DFT results

Q: What does GGA-PBEsol give for Co3NiSi4 in R3 (+3% biaxial strain parallel to (0001), zero out-of-plane strain)?
A: The density of states within about 0.2 eV of the Fermi level is 0.418 states/eV per atom.

Task: estimate the GGA-PBE result for half-Heusler YNiBi in F-43m (+1.5% biaxial strain in the (001) plane).
Answer: volume 23.2 Å³/atom

Task: estimate the r²SCAN result for Ga2BN3 in R3.
Answer: mean electron effective mass 0.32 m_e

Task: estimate the r²SCAN+rVV10 result for high quartz (SiO2) (+3% equibiaxial strain in (0001)).
Answer: calculated smallest direct gap 6.337 eV
Experiment gives unstrained SiO2 (P42/mnm) an optical gap of 8.75 eV (single crystal, 290 K, optical absorption threshold).

Task: estimate the DFT-LDA result for Na8InHg3Pb4 in P-6m2 (+1.5% equibiaxial strain in (0001)).
Answer: density of states within about 0.4 eV of the Fermi level 0.254 states/eV per atom, energy relative to the unstrained cell 2.887 meV/atom and mean in-plane stress, positive in tension 1.220 GPa

Task: estimate the WC result for beta-Ge3N4.
Answer: hole mass (harmonic mean over directions) 5.896 m_e

Task: estimate the PET-OMat-S (machine-learned potential) result for NiAs-type PtSn in P63/mmc (under uniaxial strain of -2% in the [11-20] direction).
Answer: energy relative to the unstrained cell 1.896 meV/atom and uniaxial stress, positive in tension -1.323 GPa

Q: What does SevenNet-0+D3(BJ) (machine-learned potential) give for CaPbF4 in P4/nmm?
A: The formation energy is -2.96 eV/atom.

Q: What does HSE06@PBE give for Ba2SrSn3O9 in P4/mmm (+3% biaxial strain parallel to (001), zero out-of-plane strain)?
A: The calculated smallest direct gap is 2.559 eV.

Task: estimate the PET-OMat-S (machine-learned potential) result for ordered Si0.5Ge0.5O2 in P21/c (+0.75% equibiaxial strain in (001)).
Answer: volume 9.0 Å³/atom

Q: What does GGA-PBEsol give for Nb2ZrMoO8 in Pmm2?
A: The volume is 10.2 Å³/atom.

Q: What does GGA-PBE give for monoclinic HfO2?
A: The shear modulus (Hill average) is 98.80 GPa, the Young's modulus (Hill average) is 255.2 GPa, the Poisson's ratio (Hill average) is 0.292, the longitudinal speed of sound in a polycrystal is 5.801 km/s and the transverse speed of sound in a polycrystal is 3.146 km/s.
Measurements on it find a shear modulus of 109.2 GPa (powder, sonic resonance at room temperature) and a Young's modulus of 240 GPa (monoclinic, 298 K). Measurements on HfO2 (phase not stated) find a Poisson's ratio of 0.2.

Task: estimate the GGA-PBEsol result for SnGeSi2O8 in Immm (under uniaxial strain of -1% in the [100] direction).
Answer: calculated band gap 2.52 eV

Task: estimate the CHGNet 0.3.0+D3(BJ) (machine-learned potential) result for Ga2ScN3 in P63mc.
Answer: volume 12.4 Å³/atom

Task: estimate the PBE0@PBE result for Y2InGaO6 in R3 (external pressure of 12 GPa).
Answer: calculated band gap 5.51 eV

Task: estimate the MEAM (force field) result for CoCu in C2/m.
Answer: volume 11.6 Å³/atom